Calculated properties

Experiment gives unstrained AlN (P63mc) a volume of 10.43 Å³/atom (diffraction). wurtzite aluminum nitride in P63mc (-2.25% axial strain in the [11-20] direction) was studied in DFT (PBEsol), where its volume equals 10.4 Å³ per atom.
TaMo in P4/nmm (on the lattice of WMo) was studied in DFT (r2SCAN), where its phonon-limited resistivity at 300 K equals 4.5 μΩ cm.
tetragonal Sc2PC2 in I4/mmm was studied in DFT (PBEsol), where its formation energy equals -0.50 eV per atom.
cubic BAs in F-43m (-1.6% biaxial strain in the (111) plane) was studied in DFT (PBEsol), where its electron effective mass equals 0.29 electron masses.